Computed values

formula & space group & case & functional & remark & result & lab value \\
\hline
Na6NiO4 & Cmc2_1 & - & PBE+U & - & largest atomic spin magnetic moment 1.760 μ_B & - \\
Si4Ge3Sn & Pm & +1.5% equibiaxial strain in (100) & HSEsol & doubtful: the step to a band edge, which was taken from another method's bands, may not hold here & calculated band-gap energy 0.00 eV & - \\
InGaAl2O6 & R3 & - & rSCAN & - & calculated band-gap energy 3.93 eV & - \\
BaPd2CSe & P4mm & - & PBE & - & near-Fermi-level density of states (DOS, window half-width ≈ 0.2 eV) 0.364 states/eV per atom & - \\
In2NSb & P-4m2 & - & RPBE & doubtful & near-Fermi-level density of states (DOS, window half-width ≈ 0.2 eV) 0.395 states/eV per atom & - \\
TaAl & P4/mmm & - & LDA & - & formation enthalpy -0.22 eV per atom & TaAl (phase not stated): formation enthalpy = -19.2 kcal/mol, or -0.416 eV/atom (298 K) \\
SnS2 & - & two-dimensional (2D) nanosheet, +3% in-plane biaxial strain & PBEsol & - & lowest Γ-point phonon frequency excluding acoustic modes (imaginary reported as negative) 190.4 cm-1 & - \\
NbN & P6_3mc & - & WC & - & atomic volume 12.9 Å³/atom & NbN (Fm-3m): volume = 10.47 Å³/atom (diffraction) \\
HfMo2CN2 & P-3m1 & - & MACE-MPA-0 (machine-learned potential) & without LO-TO splitting & highest phonon wavenumber at q = 0 (without LO–TO splitting) 475 cm-1 & - \\
WSeTe & P-3m1 & +1% biaxial strain in the (0001) plane & rev-vdW-DF2 & - & calculated band-gap energy 0.59 eV & - \\
Sb10S3 & R-3m & - & PBE+D3(BJ) & - & calculated band-gap energy 0.00 eV & - \\
La2PbHfO6 & R-3 & at 1.5 GPa & HSE06@PBE & - & calculated band-gap energy 3.45 eV & - \\